Computed values

- Hf3Si3N8 (P-6, hexagonal): vdW-DF2 hole mass (harmonic mean over directions) 3.617 m_e
- ordered InCl0.5Br0.5 (R-3m, rhombohedral): DFT-PBEsol (remark: doubtful) mean electron mass 0.23 m_e
- wurtzite aluminum monophosphide (P6_3mc, hexagonal): PET-MAD-S 1.6 (machine-learned potential) volume 21 Å³/atom
- ordered MgS0.5Te0.5 (P4/mmm, tetragonal), at 2 GPa: DFT-r2SCAN change in volume -3.013 %
- ordered Al2Mg0.5Zn0.5O4 (F-43m, cubic), +2% biaxial strain in the (111) plane, other dimensions held: DFT-PBE mean distance to the nearest neighbour 1.959 Å, shortest distance from Al to its first shell of neighbours 1.949 Å, longest distance from Al to its first shell of neighbours 1.971 Å
- CdI2-type hafnium(IV) sulfide, -1.5% biaxial strain in the (0001) plane: optB88-vdW calculated smallest direct gap 1.900 eV
- quartz (silicon(IV) oxide) (P3_221, trigonal), -1% biaxial strain in the (0001) plane: revPBE volume 13 Å³/atom; vs measured: unstrained SiO2 (P3221): volume 12.58 Å³/atom (298 K, diffraction)
- SrPbO3 (Pm-3m): MACE-MPA-0 (machine-learned potential) volume 16 Å³/atom; vs measured: SrPbO3 (Pnma): volume 14.54 Å³/atom (diffraction)
- NiAl6 (R-3m, rhombohedral), -2.4% biaxial strain in the (0001) plane: EAM (force field) volume 15 Å³/atom
- NbZr5N6 (C2/m, monoclinic): DFT-PBE density 7.358 g/cm³, mean distance to the nearest neighbour 2.265 Å, lattice constant a 14.07 Å, lattice constant b 3.228 Å, lattice constant c 6.464 Å, β of the conventional cell 103.3 °
- ScVS2Se2 (P3m1, trigonal): PBE+D3(BJ) density 4.407 g/cm³, mean distance to the nearest neighbour 2.487 Å, lattice constant a 3.329 Å, lattice constant c 12.48 Å, mean distance from the Sc site to its 6 nearest neighbours 2.622 Å
- CdZn5S3Se3 (Cm), +1.5% biaxial strain in the (100) plane: PW91 hole mass (harmonic mean over directions) 0.372 m_e
- PbGe5 (I-4m2, tetragonal): DFT (LDA) density of states within about 0.2 eV of the Fermi level 0.053 states/eV per atom, shear modulus (Hill average) 39.88 GPa, Young's modulus (Hill average) 98.33 GPa, elastic constant C11 118.2 GPa, elastic constant C12 26.10 GPa, elastic constant C13 40.50 GPa
- CsCl-type caesium bromide: DFT-PBE energy of formation -1.8 eV/atom; vs measured: formation enthalpy -394.8 kJ/mol (298 K)
- ordered Mg0.2Cd0.6Zn0.2Te (Cm, monoclinic): optB86b-vdW calculated band gap 1.0 eV
- In2GeSiO7 (Cm, monoclinic): HSE06@PBE calculated smallest direct gap 4.342 eV
- FeWS3Se (P3m1, trigonal): rev-vdW-DF2 volume 18 Å³/atom
- CoIrGeSi (Pmm2, orthorhombic): DFT-PBE density of states within about 0.2 eV of the Fermi level 0.486 states/eV per atom, mean Fermi velocity 3.658 10⁵ m/s, largest spin moment on one atom 0.605 μB
- HfNiSi4 (R-3m, rhombohedral): MACE-MPA-0 (machine-learned potential) lowest optical phonon at the zone centre (negative if imaginary) 96.24 cm⁻¹
- ordered AlP0.5Sb0.5 (R3m, rhombohedral), +0.8% biaxial strain in the (0001) plane: PET-MAD-S 1.6 (machine-learned potential) (remark: without LO-TO splitting) top optical phonon 405 cm-1
- CdIn2GeO6 (P-6m2, hexagonal), at 8 GPa: DFT-PBE density of states within about 0.2 eV of the Fermi level 0.087 states/eV per atom
- fluorite-type Al2Au: DFT-PBEsol (remark: without LO-TO splitting) top optical phonon 267 cm-1
- HfIr2NiSi4 (Pm, monoclinic), +1.6% biaxial strain in the (010) plane: DFT-PBE density of states within about 0.2 eV of the Fermi level 0.524 states/eV per atom, energy relative to the unstrained cell 4.691 meV/atom, mean in-plane stress, positive in tension 3.154 GPa
- Mo (Im-3m): DFT-PBE volume 16 Å³/atom; vs measured: volume 15.58 Å³/atom (diffraction)